Computed values

InPt2Mg (Cmcm, No. 63) | HISS | mean atomic volume: 16.5 Å³/atom
PdP2 (C2/c, No. 15), uniaxial [001] strain of -1.6% | MACE-MPA-0 (machine-learned potential) | mean atomic volume: 17.0 Å³/atom
h-BN, uniaxial [11-20] strain of -0.5% | GFN1-xTB (tight binding) | mean atomic volume: 9.3 Å³/atom; vs experimental value: unstrained BN (P63/mmc): volume = 9.04 Å³/atom (diffraction)
Cu2PtNi (Pmmm) | r2SCAN | mean atomic volume: 12.3 Å³/atom
Nb4GeC2Sb (P-6m2, No. 187) | PET-OMAD-S (machine-learned potential) | mean atomic volume: 14.8 Å³/atom
ZnNaK2F6 (Fm-3m, No. 225) | WC | mean atomic volume: 14.4 Å³/atom
SnHf4PN2 (P-6m2, No. 187) | PBEsol | mean atomic volume: 15.3 Å³/atom
Ga2IrSc (Cmcm, No. 63), uniaxial [010] strain of +1.5% | PET-OMat-S (machine-learned potential) | mean atomic volume: 17.2 Å³/atom
Ni3Co3Nb2 (C222, No. 21) | r2SCAN | mean atomic volume: 12.2 Å³/atom
CuNiTa (P-6m2, No. 187) | r2SCAN+rVV10 | mean atomic volume: 13.0 Å³/atom
In2ZnTe4 (P-42m, No. 111) | r2SCAN | mean atomic volume: 34.3 Å³/atom
SnSSe (I41md, No. 109), uniaxial [110] strain of +1% | PBEsol | mean atomic volume: 24.9 Å³/atom
Ga2In5Sb5As2 (R3m, No. 160), pressure: 3 GPa | r2SCAN | mean atomic volume: 29.9 Å³/atom
ZrSr6O8 (Fm-3m, No. 225), uniaxial [111] strain of +4.5% | MACE-MPA-0 (machine-learned potential) | mean atomic volume: 18.3 Å³/atom
CuCo7 (Fm-3m, No. 225) | r2SCAN+rVV10 | mean atomic volume: 10.8 Å³/atom
GaAuBaGe2 (I-4m2, No. 119) | optPBE-vdW | mean atomic volume: 23.8 Å³/atom
SnZnSc2O6 (R3, No. 146) | r2SCAN | mean atomic volume: 11.6 Å³/atom
CoTiTa (Ima2, No. 46) | r2SCAN | mean atomic volume: 14.9 Å³/atom
Ti3TaO (Pm-3m) | HSE06 | mean atomic volume: 14.3 Å³/atom
TaO2 (P-3m1) | SCAN+rVV10 | mean atomic volume: 12.3 Å³/atom; vs experimental value: TaO2 (I41/a): volume = 11.31 Å³/atom (diffraction)
MgRuSc2 (P4/mmm, No. 123), pressure: 1.5 GPa | SCAN | mean atomic volume: 19.6 Å³/atom
CdHg2S2Se (C2) | PBEsol | mean atomic volume: 23.6 Å³/atom
MnV3Ti2 (R-3m, No. 166) | PBEsol | mean atomic volume: 13.8 Å³/atom
PdAg (Pmma) | vdW-DF-C09 | mean atomic volume: 15.7 Å³/atom